First-principles data

DFT (r2SCAN) gives Sc3YAlN5 [R3m] a volume of 11.4 Å³ per atom. DFT (r2SCAN) gives Mg$_{4}$CdO$_{5}$ [I4/m] (remark: doubtful) a hole mass (harmonic mean over directions) of 1.573 m_e. DFT (r2SCAN) predicts that Zn2SnGeO6 [C2/m] (+2% uniaxial strain along [001]) has a lattice constant a of 11.54 Å, a lattice constant b of 3.094 Å, a lattice constant c of 6.719 Å, a density of 5.994 g/cm³, a mean distance to the nearest neighbour of 1.916 Å and a shortest distance from Ge to its first shell of neighbours of 1.842 Å. PET-OMat-S (machine-learned potential) gives Zn5S4Se [R3m] (at 6 GPa) a volume of 19.3 Å³ per atom. DFT (r2SCAN) gives Ni$_{2}$InSb [P2$_{1}$] (remark: doubtful) an energy of formation of 0.01 eV per atom. GFN1-xTB (tight binding) predicts that B$_{2}$NAs [P-4m2] ((110)-plane biaxial strain: +1%, cell clamped out of plane) (remark: without LO-TO splitting) has a top optical phonon of 835 cm⁻¹. TPSS predicts that NbCr$_{2}$Si$_{6}$ [C222] ((001) biaxial strain, ε = +1%) has a theoretical band gap of 0.00 eV. DFT (PBE) predicts that FeCoB$_{2}$ [Amm2] ([001]–[100] shear strain: +1.5%) has a density of states within about 0.2 eV of the Fermi level of 0.629 states/eV per atom, a mean Fermi velocity of 2.055 10⁵ m/s, a spin polarisation near the Fermi level of -30.60 %, a largest spin moment on one atom of 0.984 μB, an energy relative to the unstrained cell of 1.035 meV/atom and a shear stress of 2.824 GPa. DFT (PBEsol) predicts that Hf$_{3}$ZrO$_{8}$ [I-42m] has a theoretical band gap of 4.39 eV. DFT (PBE) predicts that HfZrN$_{2}$ [P4/mmm] (same cell size and shape as HfTiN$_{2}$) has a density of states within about 0.2 eV of the Fermi level of 0.274 states/eV per atom and a mean Fermi velocity of 11.02 10⁵ m/s. DFT (PBEsol) predicts that AsSb [P4/mmm] (remark: doubtful) has a mean Fermi velocity of 14.34 10⁵ m/s. MEAM (force field) gives MnFe4Co2 [Fmm2] (remark: without LO-TO splitting) a top optical phonon of 302 cm⁻¹. DFT (PBEsol) predicts that Ga$_{2}$NP [P-6m2] (remark: doubtful) has a density of states within about 0.2 eV of the Fermi level of 0.080 states/eV per atom. DFT (PBE) predicts that FeCoNi$_{2}$B$_{2}$ [Fmm2] has a volume of 8.9 Å³ per atom. SevenNet-l3i5 (machine-learned potential) predicts that Na2TaNbO6 [R3] has a volume of 12.4 Å³ per atom. DFT (PBE) gives Li$_{2}$TaPO$_{6}$ [R-3] an energy of formation of -2.32 eV per atom. vdW-DF-C09 predicts that Ru$_{5}$Ir [R32] (-1% [11-20] uniaxial strain) has a volume of 13.5 Å³ per atom. HSE06@PBE gives an atomically thin sheet of MoSSe (biaxially strained in plane by -1.5%) an ionization potential of 5.63 eV. DFT (PBE) predicts that LiVOS [P3m1] (remark: doubtful) has a density of states within about 0.2 eV of the Fermi level of 0.298 states/eV per atom. DFT (PBE) gives HYO$_{2}$ [Pmn2$_{1}$] a volume of 11.7 Å³ per atom. r²SCANh predicts that YGa$_{2}$AlN$_{4}$ [P2/m] (same cell size and shape as YSc$_{2}$AlN$_{4}$) has a theoretical smallest direct gap of 2.168 eV. r²SCAN+rVV10 predicts that Mo3VSe4Te4 [Cm] (+0.5% uniaxial strain along [100]) has a theoretical band gap of 0.00 eV. SevenNet-l3i5 (machine-learned potential) predicts that Ag$_{2}$Cu$_{2}$OS [Cmm2] (-2% [100] uniaxial strain) (remark: doubtful: it relaxed to a cell whose proportions differ from the given one's by over 8%) has an energy relative to the unstrained cell of 0.477 meV/atom and a uniaxial stress, positive in tension of -0.425 GPa. DFT (PBEsol) gives CdPbSe$_{2}$ [P3m1] a theoretical band gap of 0.84 eV. PET-OMat-S (machine-learned potential) gives γ-Ca2SiO4 [Pnma] (-2% biaxial strain in the (100) plane) an energy relative to the unstrained cell of 5.720 meV/atom and a mean in-plane stress, positive in tension of -3.334 GPa. PBE+D3(BJ) gives AlPTe$_{4}$ [I222] (remark: doubtful) a density of states within about 0.2 eV of the Fermi level of 0.288 states/eV per atom. DFT-LDA predicts that α-BeCl2 [Ibam] (+4.5% uniaxial strain along [001], other dimensions held) has a hole mass (harmonic mean over directions) of 2.752 m_e. DFT (PBEsol) gives CrFeHgZn [P4mm] (remark: not the ground state) a lattice constant a of 3.102 Å, a lattice constant c of 6.102 Å, a density of 10.57 g/cm³, a mean distance to the nearest neighbour of 2.613 Å, a shortest distance from Fe to its first shell of neighbours of 2.540 Å and a longest distance from Fe to its first shell of neighbours of 2.764 Å. Experiment gives Nb5N6 (P63/mcm) a volume of 11.02 Å³/atom (diffraction). DFT (PBEsol) gives Nb$_{5}$N$_{6}$ [P6$_{3}$/mcm] a volume of 10.9 Å³ per atom. r²SCAN+D3(BJ) predicts that orthorhombic LuYAl2O6 [Imm2, no. 44] has a static permittivity of 24.6. SCAN gives Pb2ZrRuO6 [Fm-3m] (on the lattice of Ba2ZrRuO6) a density of states within about 0.2 eV of the Fermi level of 0.631 states/eV per atom and a largest spin moment on one atom of 0.000 μB. Measurements on unstrained SiC (3C, F-43m) find a smallest direct gap of 6.0 eV (298 K). hybrid DFT (HSE06) gives 33R-SiC (-0.8% [0001] uniaxial strain) a theoretical smallest direct gap of 4.131 eV.